formula; symmetry; case; method; remark; highest-frequency Γ mode without LO–TO splitting [cm⁻¹]; experiment
ScInB2O6; R-3; -; PET-OMat-S (machine-learned potential); without LO-TO splitting; 1193; -
CuAlO2; Pna21; -; MACE-MPA-0 (machine-learned potential); without LO-TO splitting; 779; CuAlO2 (rhombohedral delafossite, R-3m): highest zone-centre phonon = 767.2 cm⁻¹ (Raman spectroscopy)
tetragonal strontium iridium hydride (Sr2IrH5); I4mm, #107; -; DFT-PBEsol; without LO-TO splitting; 1950; -
Sn2Pb2SSe3; P3m1; -; MACE-MPA-0 (machine-learned potential); without LO-TO splitting; 188; -
cubic thorium rhodium arsenide (ThRhAs); F-43m, #216; -; MACE-MPA-0 (machine-learned potential); without LO-TO splitting; 152; -
beta-Mn2V2O7; C2/m; -1.6% biaxial strain in the (001) plane; PET-OMat-S (machine-learned potential); without LO-TO splitting; 854; -
orthorhombic TiAg6Al intermetallic; Pmm2, #25; -; EAM (force field); without LO-TO splitting; 221; -
Co4ZnGa3; R-3m; -; PET-OMat-S (machine-learned potential); without LO-TO splitting; 245; -
tetragonal Sr2Zn4Ga3Sn intermetallic; P-4m2, #115; -; PET-MAD-S 1.6 (machine-learned potential); without LO-TO splitting; 205; -
hexagonal magnesium gallium nitride (Mg3GaN3); P63/mmc, #194; -; DFT-PBEsol; without LO-TO splitting; 851; -
monoclinic indium gallium aluminum antimonide (InGaAlSb3); Cm, #8; uniaxial ε_[001] = +3%, ε_⊥ = 0; DFT-PBEsol; without LO-TO splitting; 295; -
tetragonal CHN; I4mm, #107; -; HSE06+D3; without LO-TO splitting; 3206; -